Formula & Symmetry & Functional & Calculated electronic band gap [eV] & observed \\
\hline
AgInS2 & P-4m2 & DFT-HSE06 & 1.3 & AgInS2 (chalcopyrite, I-42d): band gap = 1.87 eV (direct) \\
O4SSn & P21/m, monoclinic & r²SCAN+rVV10 & 4.3 & - \\
CoFe2V & F-43m, cubic & DFT-r2SCAN & 0.0 & - \\
GeSiO4 & I-4 & G0W0 with spin-orbit coupling & 8.6 & - \\
AlS & P63/mmc, hexagonal & DFT-HSE06 & 2.6 & - \\
NbO4Sc & P21, monoclinic & DFT-HSE06 & 3.9 & NbO4Sc (monoclinic wolframite-type, P2/c): band gap = 4.8 eV (powder, UV-vis diffuse reflectance) \\
Ge3O8Si & Cmmm, orthorhombic & DFT-HSE06 & 4.5 & - \\
O6TiV2 & Pnnm, orthorhombic & r²SCAN+U & 1.1 & - \\
Al2CsCuTe4 & Ama2, orthorhombic & DD-RSH-CAM with spin-orbit coupling & 2.2 & - \\
Ge4N9W3 & P-6m2, hexagonal & DFT-r2SCAN & 0.0 & - \\
BaCa2N4OZn4 & R-3m, rhombohedral & DFT-r2SCAN & 1.1 & - \\
INaO3 & R3c, rhombohedral & DD-RSH-CAM with spin-orbit coupling & 5.3 & - \\
Cs2STe2 & Pnma, orthorhombic & DFT-r2SCAN & 1.3 & - \\
Ti4Os3 & R-3 & DFT-r2SCAN & 0.0 & - \\
AlGa18InN20 & Pmm2, orthorhombic & DFT-HSE06 & 2.6 & - \\
AsGaLaO2SbSrZn & R3m, rhombohedral & r²SCAN+rVV10 & 0.3 & - \\